{"formula": "tetragonal copper chromium sulfide (Cu₂CrS₄)", "sg": "P4̄2m, no. 111", "xc": "r2SCAN+rVV10", "theoretical density [g/cc]": 3.67, "formation energy with respect to competing phases [meV per atom]": 153, "cohesive energy [eV per atom]": 3.90}
{"formula": "trigonal TiTeS", "sg": "P3̄m1, no. 164", "xc": "r2SCAN+rVV10", "average volume per atom [A^3/atom]": 23.8}
{"formula": "monoclinic bismuth indium sulfide (Bi₂In₄S₉)", "sg": "P2₁/m, no. 11", "xc": "a search for surface states (r2SCAN+rVV10)", "calculated band gap narrowing due to unoccupied surface states [eV]": 1.15, "calculated band gap narrowing due to occupied surface states [eV]": 0.00, "calculated energy range of the band gap covered by surface states [eV]": 1.15}
{"formula": "triclinic LiC₅O₄NH₈", "sg": "P1, no. 1", "case": "(001) face", "xc": "band alignment in G0W0 (on r2SCAN's bands)", "remark": "from the mean of two unlike faces", "IP (G0W0) [eV]": 8.21, "one-shot GW electron affinity at the most stable facet [eV]": -0.65}
{"formula": "trigonal CaSiTeO₆", "sg": "P312, no. 149", "xc": "r2SCAN", "theoretical density [g/cc]": 4.55, "formation energy with respect to competing phases [meV per atom]": 10, "cohesive energy [eV per atom]": 5.20}
{"formula": "ZrTi2N", "sg": "Cmmm", "xc": "r2SCAN", "theoretical density [g/cc]": 5.51, "formation energy with respect to competing phases [meV per atom]": -13, "cohesive energy [eV per atom]": 6.06, "total DOS at the Fermi energy [per eV per atom]": 0.37}
{"formula": "tetragonal lanthanum bismuth sulfide (La₄BiS₃)", "sg": "I4/mmm, no. 139", "xc": "r2SCAN+rVV10", "bulk modulus B0 [GPa]": 74}
{"formula": "NaYP2O7", "sg": "P21/m", "xc": "r2SCAN", "average volume per atom [A^3/atom]": 14.8}
{"formula": "Ag3Sn4Se8", "sg": "C2/m", "xc": "r2SCAN+rVV10", "theoretical density [g/cc]": 6.61, "formation energy with respect to competing phases [meV per atom]": 39, "cohesive energy [eV per atom]": 3.33, "total DOS at the Fermi energy [per eV per atom]": 0.33}
{"formula": "AgCuAl2S4", "sg": "I-42m", "xc": "r2SCAN+rVV10", "magnetic moment [μ_B/atom]": 0.00}
{"formula": "Bi7RhBr8", "sg": "P21/c", "case": "interstitial H", "xc": "the study of a defect (r2SCAN+rVV10, against HSE06's band edges)", "defect formation energy at mid-gap under the most favorable growth conditions [eV]": 1.22}
{"formula": "Cd2Zn2Te3Se", "sg": "C2", "case": "interstitial C", "xc": "r2SCAN+rVV10", "remark": "with the framework broken", "binding energy (BE) of one additional C atom [eV]": -4.81}
{"formula": "Hf12Sn3IrO32", "sg": "C2", "xc": "r2SCAN", "remark": "the magnetic order is undecided", "maximum local moment m_max [Bohr magnetons]": 0.49, "volume magnetization μ0M [T]": 0.02, "E(lowest non-FM order) − E(FM) [meV per magnetic atom]": 0.0}
{"formula": "orthorhombic tungsten molybdenum silicide (W₂Mo₃Si₃)", "sg": "Ibam, no. 72", "case": "(121) face", "xc": "r2SCAN", "workfunction [eV]": 4.55}
{"formula": "cubic Mg₃SbN", "sg": "Pm3̄m, no. 221", "xc": "HSE06", "calculated smallest direct gap [eV]": 1.56, "calculated band-gap energy (incl. SOC) [eV]": 1.26, "theoretical density [g/cc]": 4.24, "formation energy with respect to competing phases [meV per atom]": -50, "experimental value": "Mg3SbN (Pm-3m): smallest direct gap 1.3 eV (film, 295 K, optical absorption onset)"}
{"formula": "cubic titanium tin nitride (Ti₃SnN)", "sg": "Pm3̄m, no. 221", "xc": "r2SCAN", "theoretical density [g/cc]": 6.17, "formation energy with respect to competing phases [meV per atom]": 96, "cohesive energy [eV per atom]": 5.40, "total DOS at the Fermi energy [per eV per atom]": 0.74}